At the SCAN+rVV10 level, CoIr2Ni3GeSi5 (Pmm2, no. 25) (remark: doubtful: it includes the strain energy of another functional's geometry) shows a mixing energy relative to Co3Ni3GeSi5 and Ir3Ni3GeSi5 in the Pmm2 structure of 2.173 meV/atom.
At the PBEsol level, a Va_Zn⁰ center (8-fold site) in Y3Pt2Zn9 (C2/m, no. 12) (supercell size: 28 atoms) (remark: doubtful: it relaxed to a cell whose proportions differ from the given one's by over 8%) shows a near-Fermi-level density of states (DOS, window half-width ≈ 0.4 eV) of 0.500 states/eV per atom.
According to r2SCAN, Sc2In3AlN6 (P31m, no. 157) has an a of 6.021 Å and a unit-cell edge length c of 5.453 Å.
According to PBEsol, ZrTiV3Ir (R3m, no. 160) has an isotropic aggregate V_S of 2.917 km s⁻¹ and a Θ_D (elastic) of 392.1 K.
According to HSE12, a sheet of BiSeI (P21/m) (1 layer) has a VBM depth below vacuum of 6.72 eV. Measurements on BiSeI (Pnma) find an ionisation energy of 6.3 eV (approximate; BiOI contamination observed on sample surface).
At the WC level, the (100) facet of Mg8Bi (I4/mmm, no. 139) (4.9 Å thin film) (remark: doubtful) shows a near-Fermi-level density of states (DOS, window half-width ≈ 0.2 eV) of 0.628 states/eV per atom.
At the r2SCAN+SOC level, the (110) facet of AuO (I4_1/a, no. 88) (12.0 Å thin film) shows a workfunction of 6.13 eV.
At the r2SCAN level, Ba3Ru2ZnO9 (P-3m1, no. 164) shows a near-Fermi-level density of states (DOS, window half-width ≈ 0.4 eV) of 0.615 states/eV per atom.
According to PET-OMat-S (machine-learned potential), MnNiP (P4/nmm) has an atomic volume of 11.4 A^3/atom.
According to r2SCAN, a Va_B⁰ center in K3BP2 (C2/c, no. 15) (supercell size: 24 atoms) has a net magnetic moment of the simulation cell (spin only) of 1 μB and a highest spin magnetic moment among all atomic sites of 0.188 μB.
At the r2SCAN level, Cs substituting for Ba in Ba2Pd4CuSn3 (P-4m2) (1 in 8) shows a ΔE_sub of 2.45 eV.
According to r2SCAN+D3(BJ)-ATM, a Va_O⁰ center (next to 6 Zn) in CdZn5O6 (C2/m, no. 12) (supercell size: 24 atoms) has a theoretical maximum gap around the Fermi energy of 0.795 eV and a theoretical HOMO-LUMO gap of 0.795 eV.
At the MACE-MPA-0 (machine-learned potential) level, La6Ru2Zn (C2/m, no. 12) shows an arithmetic mean of the Voigt and Reuss shear moduli of 15.21 GPa, an aggregate Young's modulus Y (VRH) of 39.64 GPa, a ν_VRH of 0.303, a longitudinal acoustic velocity (polycrystalline average) of 2.756 km s⁻¹, an isotropic aggregate V_S of 1.464 km s⁻¹ and a Θ_D (elastic) of 159.2 K.
At the PBEsol level, Mn2Co5Ni (Cmmm, no. 65) shows a near-Fermi-level density of states (DOS, window half-width ≈ 0.4 eV) of 1.472 states/eV per atom, a spin polarization near the Fermi level of 38.66 % and a highest spin magnetic moment among all atomic sites of 2.207 μB.
According to PBEsol, VCo3Ni4 (I4/mmm, no. 139) has a heat of formation of -0.09 eV/atom.
According to MS1, a Hg_Al center (site 5 of 5) in Ni2Al9 (P2_1/c, no. 14) (substituted fraction x = 1/36) (remark: doubtful: it includes the strain energy of another functional's geometry) has a ΔE_sub of 0.55 eV.
According to r2SCAN, Cu2HgSiSTe3 (Cm, no. 8) has an a of 8.463 Å, a unit-cell parameter b of 8.515 Å and a unit-cell edge length c of 7.037 Å.
At the r2SCAN level, a Va_Ni⁰ center in Cu2NiSnO4 (P2/m, no. 10) (supercell size: 32 atoms) shows a net magnetic moment of the simulation cell (spin only) of 4 μB and a highest spin magnetic moment among all atomic sites of 1.611 μB.
At the HSE06 level, a Pb_Na center (site 2 of 2) in Na3Sn2F6Cl (R-3c, no. 167) (substituted fraction x = 1/6) shows a theoretical maximum gap around the Fermi energy of 2.011 eV and a theoretical HOMO-LUMO gap of 0.000 eV. In the lab, undoped Na3Sn2F6Cl (R-3c) shows an optical gap of 3.88 eV (UV-vis-NIR diffuse reflectance edge).
At the PBEsol level, LaYCrN4 (P21/m) shows a theoretical E_gap of 1.28 eV.
According to PBEsol, a (001) film of Ru2Co3 (about 13 Å thick ({110} on the underlying cubic axes), with Pd for the outermost Ru) has a magnetization M of 1.04 μB/atom.
According to HSE03, Rh2Ni (Pmmn) has a near-Fermi-level density of states (DOS, window half-width ≈ 0.2 eV) of 0.761 states/eV per atom, a spin polarization near the Fermi level of -21.74 % and a highest spin magnetic moment among all atomic sites of 1.151 μB.
At the PBEsol+DMFT level, Ti3V3C5N (P4/mmm) shows a largest paramagnetic-state d-shell local moment at long times of 0.429 μB and a highest instantaneous on-site magnetic moment of the d electrons of 1.781 μB.
According to HSE06, the (11-20) facet of CsMnVCl6 (P312, no. 149) (12.6 Å thin film) has a highest spin magnetic moment among all atomic sites of 4.602 μB.